DFT results

formula; symmetry; case; observed; functional; remark; result
L10 MnGa; P4/mmm; at 6 GPa; -; r²SCAN; -; "near-Fermi-level density of states (DOS, window half-width ≈ 0.2 eV) 0.403 states/eV per atom; mean magnitude of the group velocity on the Fermi surface 6.174 10⁵ m/s; spin polarisation of the electronic states near the Fermi level -30.52 %; largest single-site spin moment (m_max) 2.874 μB"
ZrHf3O8; Cmmm; pressurized to 10 GPa; -; r²SCAN; doubtful; CBM effective mass 0.94 m_0
PdCoFe2; Pmmm; biaxially strained by -1.5% in the (010) plane, cell otherwise fixed; -; GGA-PBEsol; -; net spin moment 1.89 μB per atom
CdF2; -; freestanding sheet, uniaxially strained by +3.2% along a shortest lattice vector, transverse dimensions unchanged; -; r²SCAN; -; lowest zone-centre optic mode frequency (negative when imaginary) 249.0 cm-1
sc As; -; -; As (R-3m): bulk modulus = 59 GPa; r²SCAN; -; K_0 90 GPa
AlLaO3; I4/mcm; +3% uniaxial strain parallel to [001]; -; PET-MAD-S 1.6 (machine-learned potential); without LO-TO splitting; highest Γ-point phonon frequency 756 cm-1
wurtzite InN; -; -; volume = 15.39 Å³/atom (diffraction); rVV10; -; V/N 16.4 Å³ per atom
sinoite (Si2N2O); -; applied [001]–[100] shear of +1.5%; -; GGA-PBE; -; "strain energy per atom 0.504 meV per atom; τ_shear 0.887 GPa"
Na4H3F; Pm-3m; -0.5% uniaxial strain parallel to [110]; -; rev-vdW-DF2; -; "strain energy per atom 0.061 meV per atom; uniaxial tensile stress (negative in compression) -0.279 GPa"
Ga2InBiO6; P-3m1; -; -; DFT-LDA; -; theoretical band-gap energy 0.83 eV
stannite SnZnCu2S4; -; applied [110]–[001] shear of +1.5%; -; PET-OMAD-S (machine-learned potential); -; "strain energy per atom 0.575 meV per atom; τ_shear 0.616 GPa"
TiVSi4; Amm2; -; -; r²SCAN; -; near-Fermi-level density of states (DOS, window half-width ≈ 0.2 eV) 0.444 states/eV per atom
InKH2Se2; Pm; -; -; GGA-PBEsol; -; "density 3.921 g cm⁻³; mean distance to the closest neighbouring atom 2.003 Å; lattice parameter along the a axis 3.905 Å; lattice parameter b 5.433 Å; c-axis lattice parameter 6.552 Å; angle β between the conventional lattice vectors a and c 107.0 degrees"
hexagonal Rb3Sb; -; -; -; GGA-PBE; -; V/N 50.7 Å³ per atom
VInTe4; P2/m; -; -; DFT-LDA; -; net spin moment 0.00 μB per atom
Ta3HfC4; Pm-3m; -; -; SevenNet-0 (machine-learned potential); -; "polycrystalline P-wave velocity 6.003 km s⁻¹; shear sound speed (polycrystalline) 3.143 km s⁻¹; θ_D from the mean sound velocity 463.6 K"